Simulation summary

PBE gives cubic STO (at p = 3 GPa) a computed lowest direct band-gap energy E_dir of 2.198 eV. In experiments on SrTiO3 (cubic perovskite, Pm-3m) at ambient pressure, the smallest direct gap is 3.77 eV (single crystal, 300 K, spectroscopic ellipsometry).

WC gives Ga5AlSb6 (P3m1) (remark: doubtful: the gap is so narrow that the bands may be crossed or inverted) a computed lowest direct band-gap energy E_dir of 0.119 eV.

HSE06 predicts that a freestanding sheet of ZrTiSn2S8 has a computed lowest direct band-gap energy E_dir of 0.982 eV.

PBEsol gives LuInGa2O6 (R3) (on the lattice of ScInGa2O6) a computed lowest direct band-gap energy E_dir of 2.345 eV.

LDA predicts that InScZnO4 (R3m) (uniaxial [11-20] strain of +1%) has a computed lowest direct band-gap energy E_dir of 1.895 eV.

PBE predicts that Zr2HfSiO8 (Cmmm) has a computed lowest direct band-gap energy E_dir of 2.481 eV.

HSE06 gives ZrSnS4 (P2/m) a computed lowest direct band-gap energy E_dir of 1.475 eV.

LDA gives Li2TaNbO6 (R3) (at p = 3 GPa) a computed lowest direct band-gap energy E_dir of 3.518 eV.

HSE06 gives ZrTi3O8 (P2/m) (under biaxial strain of -1% in the (010) plane) a computed lowest direct band-gap energy E_dir of 3.621 eV.

PW91 gives SnSi5C6 (P3m1) (at 4.5 GPa) a computed lowest direct band-gap energy E_dir of 2.354 eV.

PBE0 gives AgCuCl2 (P3m1) (under biaxial strain of -2.4% in the (0001) plane) a computed lowest direct band-gap energy E_dir of 2.706 eV.

rSCAN gives wurtzite aluminum antimonide (P6_3mc) a computed lowest direct band-gap energy E_dir of 1.383 eV. Experiment gives AlSb (zincblende, F-43m) a smallest direct gap of 2.22 eV.

r2SCAN predicts that MgSn3O4 (I4mm) has a computed lowest direct band-gap energy E_dir of 2.274 eV.

PBE predicts that B4PN3 (P-43m) has a computed lowest direct band-gap energy E_dir of 1.705 eV.

PW91 gives Li2TiWO6 (R3) (at 3 GPa) a computed lowest direct band-gap energy E_dir of 3.572 eV.

GW (G0W0 from PBE) predicts that titania (P4_2/nmc) has a computed lowest direct band-gap energy E_dir of 3.866 eV. As measured, TiO2 (anatase, I41/amd) has a smallest direct gap of 3.98 eV (experiment quoted from earlier work).